Computed values

At the r2SCAN meta-GGA level, Sr3Pb2Ti6SnO18 [Cm] shows an average volume per atom of 13.1 Å3/atom. According to HSEsol, Cd2ZnGaSi2As5Se [P1] has an average volume per atom of 23.1 Å3/atom. At the r2SCAN meta-GGA level, ZnBe4Se5 [R3m] shows an average volume per atom of 18.3 Å3/atom. In the lab, WO3 (P21/c) shows a volume of 13.24 Å³/atom (diffraction). According to r2SCAN meta-GGA, WO3 [I23] has an average volume per atom of 13.4 Å3/atom.